crystal & space group & case & lab value & method & remark & top optical phonon [cm-1] \\
\hline
strontium orthostannate & Cmce & - & - & DFT (PBEsol) & without LO-TO splitting & 733 \\
niobium arsenide & I41md & +1% biaxial strain in the (110) plane & unstrained NbAs (body-centred tetragonal, non-centrosymmetric (C4v), I41md): highest zone-centre phonon = 275 cm⁻¹ (single crystal, 300 K, Raman spectroscopy) & CHGNet 0.3.0 (machine-learned potential) & without LO-TO splitting & 172 \\
ordered Sr2AsCl0.5Br0.5 & P2/m & -1% biaxial strain in the (100) plane & - & DFT (PBEsol) & without LO-TO splitting & 178 \\
tetragonal YOF & P4/nmm & +4.5% shear strain between [110] and [001] & - & DFT (r2SCAN) & without LO-TO splitting & 548 \\
Ca2SrSSe2 & Immm & - & - & hybrid DFT (HSE06) & without LO-TO splitting & 220 \\
Rb2In2SiGe3O12 & P1 & - & - & SevenNet-0 (machine-learned potential) & without LO-TO splitting & 931 \\
GaSbNP & P3m1 & on the lattice of GaAlNP & - & DFT (r2SCAN) & without LO-TO splitting & 664 \\
Au3Cu & Pm-3m & +1.2% shear strain between [110] and [001] & - & HISS & without LO-TO splitting & 158 \\
A15 IrV3 & - & +1.2% biaxial strain in the (111) plane & - & DFT (PBEsol) & without LO-TO splitting & 326 \\
YPd2Al3 & P6/mmm & -1.5% biaxial strain in the (10-10) plane & - & HISS & without LO-TO splitting & 460 \\
BeRb2O2 & Ibam & - & - & BEEF-vdW & without LO-TO splitting & 741 \\
CoSn2 & I4/mcm & +2.4% uniaxial strain along [100], other dimensions held & - & hybrid DFT (HSE06) & without LO-TO splitting & 226 \\
Ga2ZnMgSr & I-4m2 & - & - & HISS & without LO-TO splitting & 241 \\
MnW3 & Cmmm & - & - & DFT (r2SCAN) & without LO-TO splitting & 252 \\
ordered MgS0.5Te0.5 & R3m & - & - & DFT (PBEsol) & without LO-TO splitting & 344 \\
TaMoNiPt & Pmmm & - & - & hybrid DFT (HSE06) & without LO-TO splitting & 233 \\
FePdPt2 & P4/mmm & +0.75% uniaxial strain along [110] & - & hybrid DFT (HSE06) & without LO-TO splitting & 221 \\
Pb3Sn2S5 & R-3m & - & - & DFT (r2SCAN) & without LO-TO splitting & 238 \\
ScYF6 & Fm-3m & - & - & DFT (PBEsol) & without LO-TO splitting & 611 \\
ordered In0.5GaAl0.5NAs & Pm & at 2 GPa & - & DFT (r2SCAN) & without LO-TO splitting & 548 \\
ordered Sn0.25Si0.75 & Pmmn & -0.75% biaxial strain in the (010) plane & - & GFN1-xTB (tight binding) & without LO-TO splitting & 495 \\
ordered Mg0.6Zn0.4S0.6Se0.4 & R3m & -1.5% uniaxial strain along [1-100] & - & DFT (PBEsol) & without LO-TO splitting & 384 \\
MnCrNb2 & Fm-3m & - & - & DFT-LDA & without LO-TO splitting & 271 \\
Pd2W & Immm & +1% biaxial strain in the (001) plane & - & hybrid DFT (HSE06) & without LO-TO splitting & 229 \\